First-principles data

## Sc<sub>2</sub>C<sub>3</sub>N<sub>6</sub> (R-3c, No. 167), Ga substituting for C, substituted fraction x = 1/12
HSE06 results
lattice constant a: 5.997 Å
lattice constant c: 29.27 Å
mean distance from the doped site to its 2 nearest neighbours: 1.721 Å
change in volume per atom: 1.735 %

## RbBrCl2 (P63/mmc), Te substituting for Br, 1 in 8
HSE06 results
remark: doubtful
calculated widest gap near the Fermi level: 1.327 eV

## Al<sub>4</sub>NP<sub>3</sub> (R3m, No. 160), (11-20)-oriented surface, film 3.7 angstroms in thickness
LDA results
electron affinity: 3.9 eV

## Cd<sub>4</sub>HgSeTe<sub>4</sub> (I-4, No. 82)
PBEsol results
calculated widest gap near the Fermi level: 0.298 eV
calculated gap between filled and empty levels: 0.298 eV

## La<sub>2</sub>Pd<sub>4</sub>ZnAl<sub>3</sub> (C222, No. 21), Ga substituting for Al (4-fold site), substituted fraction x = 1/9
r2SCAN results
lattice constant a: 6.079 Å
lattice constant b: 6.471 Å
lattice constant c: 9.991 Å
mean distance from the doped site to its 4 nearest neighbours: 2.587 Å
change in volume per atom: -0.070 %

## FeB-type YCu, neutral Cu self-interstitial, 32-site supercell
HSE06 results
density of states within about 0.4 eV of the Fermi level: 0.567 states/eV per atom

## Sc<sub>2</sub>S<sub>3</sub> (P-3m1, No. 164), sheet, 1-layer
rev-vdW-DF2 results
cleavage energy: 0.3 J/m2

## Fr2NaTlCl6 (Fm-3m), Br substituting for Cl, 4.17% Br
HSE06 results
lattice constant a: 10.86 Å
mean distance from the doped site to its 2 nearest neighbours: 2.805 Å
change in volume per atom: 0.781 %

## Mg<sub>3</sub>Pt<sub>12</sub>Au (P4/mmm, No. 123), Li substituting for Mg (site 1 of 2), substituted fraction x = 1/6
WC results
density of states within about 0.4 eV of the Fermi level: 0.812 states/eV per atom

## V<sub>5</sub>Mo<sub>4</sub>Rh (P4/mmm, No. 123)
r2SCAN results
energy of formation: -0.2 eV/atom

## MgAu<sub>2</sub>Ga (P6<sub>3</sub>/mmc, No. 194)
PBEsol results
volume: 18 Å³/atom
measured: volume 17.91 Å³/atom (297 K, diffraction)

## Ag<sub>2</sub>B<sub>2</sub>MnO<sub>6</sub> (R-3, No. 148)
PBEsol results
largest spin moment on one atom: 2.706 μB

## PdAg<sub>3</sub> (P6<sub>3</sub>/mmc, No. 194), neutral Pd-on-Ag antisite defect, supercell of 24 atoms, under palladium-rich conditions
LDA results
remark: doubtful: it includes the strain energy of another functional's geometry
defect formation energy: 0.2 eV

## NaMgSb (P4/nmm, No. 129), Ca substituting for Mg, substituted fraction x = 1/16
HSE06 results
calculated widest gap near the Fermi level: 1.595 eV
calculated gap between filled and empty levels: 1.595 eV

## V2FeGa (Ama2), neutral V-on-Ga antisite, 32-atom cell
LDA results
density of states within about 0.4 eV of the Fermi level: 0.822 states/eV per atom

## Ni<sub>2</sub>Cu<sub>4</sub>Al<sub>9</sub> (P-3m1, No. 164)
HSE06 results
density of states within about 0.4 eV of the Fermi level: 0.184 states/eV per atom

## L12 TiAl<sub>3</sub> (Pm-3m, No. 221), (111)-oriented surface, film 11.4 angstroms in thickness
BLYP results
remark: doubtful: it includes the strain energy of another functional's geometry
surface energy: 0.4 J/m2

## Cs<sub>2</sub>As<sub>2</sub>P (Fmmm, No. 69)
PBEsol results
energy of formation: -0.4 eV/atom

## rock-salt GaN, Ca substituting for Ga, substituted fraction x = 1/16
r2SCAN results
substitution energy: -0.3 eV

## AgAu<sub>3</sub>C<sub>4</sub>N<sub>4</sub>S<sub>4</sub> (P1, No. 1)
r2SCAN results
mean electron mass: 0.51 m_e

## BaRu<sub>2</sub>O<sub>6</sub> (Pbam, No. 55), (100)-oriented surface, film 6.0 angstroms in thickness
HSE06 results
calculated band gap: 0.0 eV

## In8P2SnAs5 (P2), far pair
r²SCAN+rVV10 results
remark: doubtful: the reference from which the result counts may be unsound
interaction energy of the pair (negative for attraction): 0.076 eV

## Ti<sub>6</sub>Ta<sub>2</sub>Mo (P-3, No. 147), (11-20)-oriented surface, film 3.9 angstroms in thickness
HSE06 results
density of states within about 0.2 eV of the Fermi level: 0.873 states/eV per atom

## CaIn2Bi2 (P63/mmc)
PET-OMAD-S (machine-learned potential) results
lowest optical phonon at the zone centre (negative if imaginary): 15.58 cm⁻¹